First-principles data

Formula	Symmetry	Case	Method	Cell volume per atom [A^3/atom]	measured
Al3 In1 P4	Cm	-	r²SCAN	21.7	-
Ag1 Cu2 Gd3 O6	C2/m	-	PBEsol	16.1	-
Cr1 Mn6 Nb4 V1	I4/mmm	-	r²SCAN	13.2	-
Ir3 Ru1 Sr8	Pm-3m	+1% [111] uniaxial strain	LDA	28.6	-
3R-copper gallium oxide	-	under 10 GPa pressure	r²SCAN+D3(BJ)-ATM	10.3	CuGaO2 (R-3m) at ambient pressure: volume 11.32 Å³/atom (diffraction)
Bi1 Ga1 Ge3 Te6	R3m	-	LDA	27.3	-
CdZn2SeTeS	Cm	-	r²SCAN	25.4	-
B1 Ni1 Rh2 Sc1	P4/mmm	biaxially strained by -3% in the (110) plane	TM	12.5	-